Computed values

We ran GW (G₀W₀@PBE) on InB3N4 (space group P-43m) (+1.5% biaxial strain in the (001) plane, other dimensions held) and found that its theoretical band gap is 4.35 eV.
In experiments on unstrained AlLiO2 (P41212), the volume is 10.43 Å³/atom (345 K, diffraction). When layered α-AlLiO2 (ε_biax = -0.8% in the (11-20) plane) is calculated with DFT-PBEsol, the volume is 8.0 Å³ per atom.